Simulation summary

According to MACE-MPA-0 (machine-learned potential), ordered BaScCuTe1.5Se1.5 in Cm, #8 has a volume per atom of 28 Å3/atom.
At the PET-MAD-S 1.6 (machine-learned potential) level, FrK2Au3Bi2 in R-3m shows a volume per atom of 34 Å3/atom.
At the PET-OMat-S (machine-learned potential) level, Pu4SbP3 in Pm-3m shows a volume per atom of 25 Å3/atom.
According to PET-OMAD-S+D3(BJ) (machine-learned potential), CaMn2O8 in P-3m1, #164 has a volume per atom of 14 Å3/atom.
According to DFT-LDA, Hf6InPb in P-6m2, #187 has a volume per atom of 21 Å3/atom.
According to MACE-MPA-0 (machine-learned potential), Ru5Ni3 in C2/m, #12 has a volume per atom of 13 Å3/atom.
According to rev-vdW-DF2, HfSn2S2Te3Se in Cm has a volume per atom of 29 Å3/atom.
At the GGA-PBEsol level, Ti2GaGe3 in Amm2, #38 shows a volume per atom of 16 Å3/atom.
According to MACE-MPA-0+D3(BJ) (machine-learned potential), ordered Ge0.5Si0.5O2 in Cc, #9 has a volume per atom of 15 Å3/atom.
According to HSE06 hybrid DFT, PtCoMn4 in P21/m (remark: doubtful) has a volume per atom of 16 Å3/atom.
According to GGA-PBEsol, CaPbOPo in P4/nmm has a volume per atom of 26 Å3/atom.
At the MACE-MPA-0 (machine-learned potential) level, SrPd2AsP3 in Imm2, #44 shows a volume per atom of 21 Å3/atom.
According to MACE-MPA-0 (machine-learned potential), SrAgVTe3 in P21/m has a volume per atom of 28 Å3/atom.
According to GGA-PBEsol, Pt5Cu in C2/m, #12 has a volume per atom of 14 Å3/atom.
According to SevenNet-l3i5 (machine-learned potential), ZrNbAlC in P-6m2, #187 has a volume per atom of 16 Å3/atom.
At the PET-OMat-S (machine-learned potential) level, HfTa4Ir5 in P4/mmm, #123 shows a volume per atom of 16 Å3/atom.
At the r2SCAN meta-GGA level, CaMg2P2O8 in P-3, #147 shows a volume per atom of 13 Å3/atom.
According to r2SCAN meta-GGA, Yb4Ni8Sn3Pb in P4/mmm, #123 (remark: doubtful) has a volume per atom of 17 Å3/atom.
According to HSE06+D3, alpha-zirconium diiodide has a volume per atom of 32 Å3/atom. Experimentally, it has a volume of 31.61 Å³/atom (diffraction).
At the HSE06 hybrid DFT level, Ga2SeS4 in I4/m, #87 shows a volume per atom of 22 Å3/atom.
According to EAM (force field), Ti6WCo5 in Immm, #71 has a volume per atom of 15 Å3/atom.
At the GGA-PBEsol level, bcc iron shows a volume per atom of 11 Å3/atom. When it is measured, the volume is 11.78 Å³/atom (298 K, diffraction).
According to r2SCAN meta-GGA, Cr2Pd3Pt3 in Fmmm, #69 has a volume per atom of 15 Å3/atom.
At the PET-MAD-S 1.6 (machine-learned potential) level, ordered Sc2Te2.25Se0.75 in Pm, #6 shows a volume per atom of 26 Å3/atom.